Computed values

AM05 run on UB4 (uranium tetraboride) (#127) finished: magnetic moment = 0.00 μB per atom
r²SCAN+D4 run on cobalt manganese germanide Co2MnGe (#225) finished: magnetic moment = 1.25 μB per atom; vs experiment: saturation moment per atom = 1.246 μB (L21 Heusler, 5 K, SQUID magnetometry)
B3LYP run on scheelite-type europium(II) tungstate finished: magnetic moment = 1.17 μB per atom
r²SCAN+D4 run on barium europium zinc oxide BaEu2ZnO5 (#62) finished: magnetic moment = 1.33 μB per atom
vdW-DF-cx run on FeSi-type cobalt monosilicide finished: magnetic moment = 0.00 μB per atom
r²SCAN0 run on paramelaconite (Cu4O3) (remark: in its own antiferromagnetic order) finished: magnetic moment = 0.00 μB per atom
r²SCAN+D4 run on YbB6 (ytterbium hexaboride) (#221) finished: magnetic moment = 0.00 μB per atom
rev-vdW-DF2 run on thiospinel iron chromium sulfide finished: magnetic moment = 0.29 μB per atom; vs experiment: net moment = 0.269 μB/atom (at 4.2 K, by magnetometry, on a single crystal)